Computed values

Experimentally, Na2S (Fm-3m) has a C11 of 81.4 GPa (antifluorite), a C12 of 33.4 GPa (antifluorite) and a C44 of 21.3 GPa (antifluorite). Within PBEsol, cubic sodium sulphide is found to have a shear modulus (Hill average) of 18.67 GPa, a Young's modulus (Hill average) of 46.43 GPa, an elastic constant C11 of 56.61 GPa, an elastic constant C12 of 16.92 GPa, an elastic constant C44 of 17.93 GPa and a Poisson's ratio (Hill average) of 0.243.
rutile-type ruthenium(IV) oxide was studied in PET-OMAD-S (machine-learned potential), where its shear modulus (Hill average) equals 91.83 GPa, its Young's modulus (Hill average) equals 246.9 GPa, its elastic constant C11 equals 289.8 GPa, its elastic constant C12 equals 249.8 GPa, its elastic constant C13 equals 194.8 GPa and its elastic constant C33 equals 575.3 GPa.
zinc-blende SnC [F-43m] was studied in PET-OMAD-S (machine-learned potential), where its shear modulus (Hill average) equals 80.35 GPa, its Young's modulus (Hill average) equals 199.4 GPa, its elastic constant C11 equals 199.5 GPa, its elastic constant C12 equals 92.60 GPa, its elastic constant C44 equals 105.6 GPa and its highest zone-centre vibration of the computed cell equals 627.0 cm⁻¹.
Experimentally, RbCl (Fm-3m) has a shear modulus of 7.8 GPa, a Young's modulus of 21 GPa (cubic, polycrystal, 293 K), a C11 of 37.49 GPa (single crystal, 259 K), a C12 of 6.1 GPa (rock salt, single crystal), a C44 of 4.68 GPa (cubic, single crystal, 300 K) and a Poisson's ratio of 0.298 (NaCl structure, polycrystal, 298 K, Voigt-Reuss-Hill average of single-crystal constants, from single-crystal elastic constants). B1 rubidium chloride was studied in PBEsol, where its shear modulus (Hill average) equals 8.39 GPa, its Young's modulus (Hill average) equals 21.55 GPa, its elastic constant C11 equals 38.95 GPa, its elastic constant C12 equals 5.41 GPa, its elastic constant C44 equals 5.07 GPa and its Poisson's ratio (Hill average) equals 0.283.
Experimentally, LuPO4 (I41/amd) at ambient pressure has a shear modulus of 73.3 GPa (Hill average of elastic constants measured by Brillouin scattering), a Young's modulus of 192.1 GPa (Hill average of elastic constants measured by Brillouin scattering), a C11 of 320 GPa (Brillouin scattering), a C12 of 36 GPa (Brillouin scattering), a C13 of 115 GPa (Brillouin scattering) and a C33 of 382 GPa (Brillouin scattering). Within PET-OMAD-S (machine-learned potential), xenotime-type lutetium phosphate (at p = 12 GPa) is found to have a shear modulus (Hill average) of 92.87 GPa, a Young's modulus (Hill average) of 245.1 GPa, an elastic constant C11 of 410.7 GPa, an elastic constant C12 of 141.5 GPa, an elastic constant C13 of 130.9 GPa and an elastic constant C33 of 408.4 GPa.
orthorhombic Rb$_{6}$TeSe$_{2}$ [#71] was studied in PET-OMAD-S (machine-learned potential), where its shear modulus (Hill average) equals 6.05 GPa, its Young's modulus (Hill average) equals 15.83 GPa, its highest zone-centre vibration of the computed cell equals 99.16 cm⁻¹, its energy of mixing from Rb2Se and Rb2Te in the Fm-3m structure equals 4.765 meV/atom, its Poisson's ratio (Hill average) equals 0.308 and its longitudinal speed of sound in a polycrystal equals 2.568 km/s.
Within PET-OMAD-S (machine-learned potential), zinc-blende aluminum phosphide is found to have a shear modulus (Hill average) of 42.91 GPa, a Young's modulus (Hill average) of 109.8 GPa, an elastic constant C11 of 121.2 GPa, an elastic constant C12 of 63.56 GPa, an elastic constant C44 of 56.04 GPa and a highest zone-centre vibration of the computed cell of 431.4 cm⁻¹.
rhombohedral ordered Sc$_{0.25}$Ga$_{0.25}$Al$_{0.5}$N [#160] was studied in PET-OMat-S (machine-learned potential), where its shear modulus (Hill average) equals 138.0 GPa, its Young's modulus (Hill average) equals 343.0 GPa, its elastic constant C11 equals 457.9 GPa, its elastic constant C12 equals 130.9 GPa, its elastic constant C13 equals 79.11 GPa and its elastic constant C33 equals 505.5 GPa.
Within PBEsol, cubic ordered Mg$_{0.75}$Zn$_{0.25}$O [#221] (biaxially strained by -2% in the (001) plane) is found to have a shear modulus (Hill average) of 118.2 GPa, a Young's modulus (Hill average) of 291.6 GPa, an energy relative to the unstrained cell of 8.538 meV/atom, a mean in-plane stress, positive in tension of -6.985 GPa and a Poisson's ratio (Hill average) of 0.233.
In the lab, BP (F-43m) shows a shear modulus of 136 GPa and a Young's modulus of 324 GPa. wurtzite boron phosphide was studied in PBEsol, where its shear modulus (Hill average) equals 164.1 GPa, its Young's modulus (Hill average) equals 372.2 GPa, its elastic constant C11 equals 412.9 GPa, its elastic constant C12 equals 62.72 GPa and its elastic constant C13 equals 27.17 GPa.
When NaF (Fm-3m) at ambient pressure is measured, the shear modulus is 31.4 GPa, the Young's modulus is 77 GPa (polycrystal, 298 K), the C11 is 97.3 GPa (298 K, ultrasonic pulse superposition) and the C44 is 28.2 GPa (298 K, ultrasonic pulse superposition). When NaF (NaCl type, Fm-3m) at ambient pressure is measured, the C12 is 23.8 GPa (single crystal, 300 K). rock-salt sodium fluoride [#225] (at p = 1.5 GPa) was studied in PBEsol, where its shear modulus (Hill average) equals 34.22 GPa, its Young's modulus (Hill average) equals 85.43 GPa, its elastic constant C11 equals 121.3 GPa, its elastic constant C12 equals 24.17 GPa and its elastic constant C44 equals 26.98 GPa.
Experimentally, TlCl (Pm-3m) has a shear modulus of 9 GPa and a Young's modulus of 24 GPa. Within PBE, rock-salt TlCl [Fm-3m] is found to have a shear modulus (Hill average) of 7.07 GPa, a Young's modulus (Hill average) of 18.77 GPa, an elastic constant C11 of 36.47 GPa, an elastic constant C12 of 8.89 GPa and an elastic constant C44 of 4.37 GPa.